BaSn₃ in P6₃/mmc; r2SCAN+rVV10; magnetization M 0.00 μB per atom
CuHg2GaSe4 in I-42m; HSE06+D3; formation energy -0.42 eV atom⁻¹
Ta₂W₅ in R-3m; DFT (LDA); bulk modulus K 302 GPa
Sr₂Cu₂In in Immm; r2SCAN+rVV10; G 20 GPa; Young modulus 53 GPa
Sr₅Bi₃N in I4/mcm; G0W0 with spin-orbit coupling; calculated band gap 1.01 eV
Sr3Ge2B6O16 in P-1, (011) surface; r2SCAN+rVV10; EA (semi-local DFT) 1.77 eV; semi-local DFT ionization potential (IP) 7.09 eV
Y₄Hf₄ON₇ in R3m, non-spin-polarized; DFT-r2SCAN; formation energy -2.08 eV atom⁻¹
Pb8BiIn15O40 in Cm; DFT-HSE06; calculated band gap 1.02 eV
TlSnS₃ in P-1; DFT-r2SCAN; atomic volume 27.6 Å3/atom
LaCu₂Sb₂ in P4/nmm; DFT-r2SCAN; G 26 GPa; Young modulus 71 GPa
In₇AlSi₈O₂₈ in C2; r2SCANh; calculated Eg^SOC 4.68 eV; density 4.91 g/cm³; energy above the lowest-energy combination of other phases 14 meV/atom
Li₂CaAu₃ in P6₃/mmc; DFT-r2SCAN; formation energy -0.63 eV atom⁻¹
ordered Ga₀.₈Al₀.₂N in I-4m2; G0W0 with spin-orbit coupling; calculated band gap 3.74 eV [experimental value: Ga0.8Al0.2N (alloy, wurtzite, P63mc): band gap = 3.88 eV (film, 295 K, optical transmission)]
HgCdTeS in R3m, start: HSE06; G0W0@HSE06; lowest direct QP gap from one-shot GW starting from HSE06 0.50 eV; G0W0 offset of the lowest direct gap above the band gap (HSE06 starting point) 0.00 eV
K3ReN3 in P21/c, interstitial H; the study of a defect (r2SCAN, against HSE06's band edges); E_f(H_i⁺, EF = E_VBM) 0.10 eV; defect formation energy at mid-gap under the most favorable growth conditions 1.24 eV
(221)-oriented Rb₂LiMoCl₆ surface in Fm-3m; r2SCAN+U+rVV10; specific surface energy 0.33 J m⁻²